Computed values

Task: estimate the r²SCAN result for tetragonal YScIn2N4 (P4/mmm, no. 123) (+2.4% biaxial strain in the (001) plane).
Answer: average volume per atom 13.3 Å3/atom

Task: estimate the HSE result for monoclinic Ga2S2Te (Cc, no. 9) (remark: doubtful: two programs disagree under PBEsol).
Answer: average nearest-neighbour interatomic distance 2.320 Å and shortest S–X distance (X in the first shell) 2.216 Å

Task: estimate the r²SCAN result for cubic Rb2SrOsO6 (Fm-3m, no. 225).
Answer: average volume per atom 16.1 Å3/atom

Q: What does GGA-PBEsol give for rhombohedral SrCaTe2 (R-3m, no. 166)?
A: The modulus of rigidity (Hill average) is 23.32 GPa, the Hill Young's modulus EH is 58.09 GPa, the C11 is 67.09 GPa, the C12 is 19.77 GPa and the C13 is 27.00 GPa.

Q: What does r²SCAN give for rhombohedral Sr2AuO2Br (R-3m, no. 166) (on the lattice of Ba2AuO2Br)?
A: The lowest zone-centre optic mode frequency (negative when imaginary) is 41.37 cm^-1, the direction-averaged optical dielectric constant is 3.354, the long-wavelength refractive index n∞ averaged over polarisation directions is 1.831 and the signed birefringence (nε − nω) is 0.035.

Q: What does r²SCAN give for orthorhombic NbTiMo4 (Cmmm, no. 65)?
A: The calculated density is 9.072 g/cc, the average nearest-neighbour interatomic distance is 2.715 Å, the lattice constant a is 4.469 Å, the b lattice parameter is 9.609 Å, the unit cell dimension c is 4.471 Å and the avg. NN distance at the Ti site (8 neighbors) is 2.780 Å.

Task: estimate the PET-OMAD-S (machine-learned potential) result for rhombohedral Ga4AlN5 (R3m, no. 160).
Answer: average volume per atom 11.2 Å3/atom

Task: estimate the GGA-PBEsol result for orthorhombic FeRhPt4 (Amm2, no. 38).
Answer: average volume per atom 14.4 Å3/atom

Q: What does PET-OMat-S (machine-learned potential) give for tetragonal ZrSc3Fe2Pd2 (I4mm, no. 107)?
A: The heat of formation is -0.52 eV/atom.

Q: What does r²SCAN give for LiCuSc2Se4 (I-42m)?
A: The lowest zone-centre optic mode frequency (negative when imaginary) is 60.25 cm^-1.

Task: estimate the DD-PBE0 result for SrCa3F8 (Pm-3m).
Answer: calculated VBM–CBM gap 12.38 eV

Q: What does GGA-PBEsol give for monoclinic SrH2SnO2BrCl (Cm, no. 8)?
A: The K0 is 28 GPa.

Q: What does r²SCAN give for Ba4CaTe5 (I4/mmm)?
A: The average volume per atom is 42.0 Å3/atom.

Task: estimate the HSE06+D3 result for SiH3I (Pmn21).
Answer: calculated VBM–CBM gap 4.81 eV

Q: What does DFT-LDA give for rhombohedral Zn4S3Te (R3m, no. 160) (-4.5% uniaxial strain along [0001], other dimensions held)?
A: The calculated Eg (direct) is 0.428 eV.

Q: What does PET-OMat-S (machine-learned potential) give for tetragonal TiNbMoSi (P4mm, no. 99)?
A: The modulus of rigidity (Hill average) is 65.06 GPa, the Hill Young's modulus EH is 173.2 GPa, the C11 is 248.1 GPa, the C12 is 130.8 GPa, the C13 is 122.3 GPa and the C33 is 294.6 GPa.

Task: estimate the HISS result for MgRh2NiC (P4/mmm) (-0.8% biaxial strain in the (110) plane).
Answer: lowest zone-centre optic mode frequency (negative when imaginary) 126.6 cm^-1

Q: What does GGA-PBEsol give for monoclinic Sr6Ir3ZnCd2 (Cm, no. 8)?
A: The polycrystalline longitudinal sound velocity is 2.465 km/s, the transverse wave speed cT in a polycrystalline solid is 1.184 km/s and the elastic Debye temperature θD is 123.1 K.

Task: estimate the MS0 result for monoclinic Ir2CoNi (C2/m, no. 12).
Answer: mean density of states in a window of roughly ±0.2 eV centred on EF 0.957 states/eV per atom, avg. Fermi velocity vF 3.766 10⁵ m/s, spin polarization ratio near the Fermi energy 6.04 % and largest atomic spin magnetic moment 1.733 μ_B

Experimentally, unstrained InSe (gamma (layered), R3m) has a highest zone-centre phonon of 227 cm⁻¹ (Raman).
Q: What does vdW-DF3-opt2 give for rocksalt indium(II) selenide (+1.5% biaxial strain in the (001) plane) (remark: doubtful: the k-mesh, or the interpolation on it, may be too coarse; without LO-TO splitting)?
A: The highest-frequency Γ mode without LO–TO splitting is 116 cm^-1.

In the lab, LiO (P63/mmc) shows a volume of 8.47 Å³/atom (diffraction).
Q: What does GGA-PBEsol give for tetragonal LiO (dilithium peroxide) (P42/mnm, no. 136)?
A: The average volume per atom is 9.7 Å3/atom.

Q: What does GGA-PBEsol give for rhombohedral Zr3Si4C7 (R3m, no. 160)?
A: The electron band mass is 0.52 m₀.

Task: estimate the GGA-PBEsol result for trigonal InAl3Sb4 (P3m1, no. 156) (remark: without LO-TO splitting).
Answer: highest-frequency Γ mode without LO–TO splitting 319 cm^-1

Task: estimate the GGA-PBEsol result for rhombohedral SrMgS2O8 (R-3, no. 148) (+1.5% biaxial strain in the (0001) plane).
Answer: average volume per atom 11.9 Å3/atom

Task: estimate the r²SCAN result for Ag2In2Te3Se (C2).
Answer: orientationally averaged effective hole mass (harmonic average) 0.155 m₀, frequency of the highest optical mode at Γ in the computed cell 190.9 cm^-1 and ΔH_mix relative to AgInTe2 (I-42d) and AgInSe2 (I-42d) 6.427 meV/atom

Q: What does RS-DDH give for orthorhombic RbKAu2S2 (Amm2, no. 38)?
A: The calculated VBM–CBM gap is 3.55 eV.

Q: What does r²SCAN give for NiAs-type NbS (P63/mmc) (remark: without LO-TO splitting)?
A: The highest-frequency Γ mode without LO–TO splitting is 379 cm^-1.

Task: estimate the PET-MAD-S 1.6 (machine-learned potential) result for orthorhombic In2GaAsSb2 (Imm2, no. 44).
Answer: heat of formation -0.25 eV/atom

Task: estimate the PBEsol+U result for tetragonal TbSBr (P4/nmm, no. 129).
Answer: electron band mass 0.40 m₀

Q: What does r2SCAN+rVV10 give for W2SSe3 (P-1)?
A: The lowest zone-centre optic mode frequency (negative when imaginary) is 107.8 cm^-1.

Task: estimate the DFT-LDA result for Ta3V2N5 (P-6m2).
Answer: mean density of states in a window of roughly ±0.2 eV centred on EF 0.129 states/eV per atom

Task: estimate the MACE-MPA-0+D3(BJ) (machine-learned potential) result for tetragonal NaCa2PO (P4/mmm, no. 123).
Answer: K0 64 GPa